Computed values

We ran MACE-MPA-0 (machine-learned potential) on ordered W<sub>0.4</sub>Mo<sub>0.6</sub>N (P-6m2) and found that its bulk modulus B<sub>0</sub> is 441 GPa. We ran PET-OMat-S (machine-learned potential) on NbFeBa<sub>2</sub>O<sub>6</sub> (P4/mmm) and found that its bulk modulus B<sub>0</sub> is 139 GPa. We ran MACE-MPA-0 (machine-learned potential) on Heusler GaMnCo<sub>2</sub> and found that its bulk modulus B<sub>0</sub> is 171 GPa. When Ta<sub>2</sub>YScO<sub>8</sub> (C2) is calculated with GGA-PBEsol, the bulk modulus B<sub>0</sub> is 169 GPa. We ran SevenNet-0 (machine-learned potential) on Ge<sub>2</sub>Si<sub>3</sub>C<sub>3</sub>Sn<sub>2</sub> (R3m) and found that its bulk modulus B<sub>0</sub> is 90 GPa. We ran MACE-MPA-0 (machine-learned potential) on Ni<sub>4</sub>ZnY (Cmmm) and found that its bulk modulus B<sub>0</sub> is 130 GPa. We ran PET-OMat-S+D3(BJ) (machine-learned potential) on AlN (Fm-3m) and found that its bulk modulus B<sub>0</sub> is 234 GPa. Experiment gives it a bulk modulus of 295 GPa (powder, diamond anvil cell equation of state). When rock salt TiC (Fm-3m) is calculated with GGA-PBEsol, the bulk modulus B<sub>0</sub> is 271 GPa. Experimentally, TiC (Fm-3m) has a bulk modulus of 242 GPa (rock-salt). When Pt2AgIn (P4/mmm) is calculated with MACE-MPA-0 (machine-learned potential), the bulk modulus B<sub>0</sub> is 147 GPa. When ordered In<sub>0.5</sub>Ga<sub>0.5</sub>P (P3m1) is calculated with SevenNet-l3i5+D3(BJ) (machine-learned potential), the bulk modulus B<sub>0</sub> is 64 GPa. When NiPdSi<sub>2</sub> (Pmn2<sub>1</sub>) is calculated with SevenNet-0 (machine-learned potential) (remark: doubtful: it relaxed to a cell whose proportions differ from the given one's by over 8%), the bulk modulus B<sub>0</sub> is 150 GPa. When α-NaAlO2 (R-3m) is calculated with GGA-PBE, the bulk modulus B<sub>0</sub> is 133 GPa. When ordered TlBr<sub>0.5</sub>I<sub>0.5</sub> (P4/mmm) is calculated with PET-OMAD-S (machine-learned potential), the bulk modulus B<sub>0</sub> is 19 GPa. When TlFe<sub>3</sub>Se<sub>3</sub> (P6<sub>3</sub>/m) is calculated with PET-OMat-S (machine-learned potential), the bulk modulus B<sub>0</sub> is 26 GPa. We ran vdW-DF-C09 on B2 MgAg and found that its bulk modulus B<sub>0</sub> is 76 GPa. In experiments on MgAg (Pm-3m), the bulk modulus is 67.6 GPa (beta', single crystal, 150 K, from single-crystal elastic constants). We ran r2SCAN+D3(BJ)-ATM on pyrite-type RuSe<sub>2</sub> and found that its bulk modulus B<sub>0</sub> is 154 GPa. When Ge<sub>5</sub>HfN<sub>8</sub> (Pm) is calculated with PET-MAD-S 1.6 (machine-learned potential), the bulk modulus B<sub>0</sub> is 165 GPa. When MgAgAs-type SnAuSc is calculated with r²SCAN, the bulk modulus B<sub>0</sub> is 101 GPa. When Ti3HfCN3 (Amm2) is calculated with PET-OMat-S (machine-learned potential), the bulk modulus B<sub>0</sub> is 252 GPa. We ran PET-OMAD-S (machine-learned potential) on GaScO<sub>3</sub> (R3c) (at the lattice parameters of InGaO<sub>3</sub>) and found that its bulk modulus B<sub>0</sub> is 144 GPa. We ran GGA-PBEsol on wurtzite CdSe and found that its bulk modulus B<sub>0</sub> is 52 GPa. Experimentally, it has a bulk modulus of 53 GPa. We ran PET-OMat-S (machine-learned potential) on AgTaW2 (Cmm2) and found that its bulk modulus B<sub>0</sub> is 191 GPa. We ran GFN1-xTB (tight binding) on ordered InP<sub>0.8</sub>As<sub>0.2</sub> (Imm2) and found that its bulk modulus B<sub>0</sub> is 64 GPa. We ran SevenNet-0 (machine-learned potential) on Sn<sub>2</sub>Cu<sub>3</sub>Co<sub>3</sub> (Pmm2) and found that its bulk modulus B<sub>0</sub> is 129 GPa. When Ag2InGaTe4 (I-4) is calculated with r²SCAN, the bulk modulus B<sub>0</sub> is 44 GPa. When ordered ZnTe<sub>0.5</sub>Se<sub>0.5</sub> (P3m1) is calculated with MACE-MPA-0 (machine-learned potential), the bulk modulus B<sub>0</sub> is 48 GPa. When TaZrSi<sub>4</sub> (C2/m) is calculated with SevenNet-0 (machine-learned potential), the bulk modulus B<sub>0</sub> is 148 GPa. We ran SevenNet-0 (machine-learned potential) on ordered Ca<sub>0.5</sub>Sr<sub>0.5</sub>GeO<sub>3</sub> (P4/mmm) and found that its bulk modulus B<sub>0</sub> is 167 GPa. When ordered Zn<sub>0.25</sub>Hg<sub>0.75</sub>Te (Cm) is calculated with MACE-MPA-0 (machine-learned potential), the bulk modulus B<sub>0</sub> is 35 GPa. We ran GGA-PBEsol on HfBaS<sub>3</sub> (I4/mcm) and found that its bulk modulus B<sub>0</sub> is 80 GPa. We ran MACE-MPA-0 (machine-learned potential) on InCuSc2O4 (P-6m2) and found that its bulk modulus B<sub>0</sub> is 132 GPa. When ZnCuO<sub>2</sub> (R3m) is calculated with GGA-PBE, the bulk modulus B<sub>0</sub> is 138 GPa.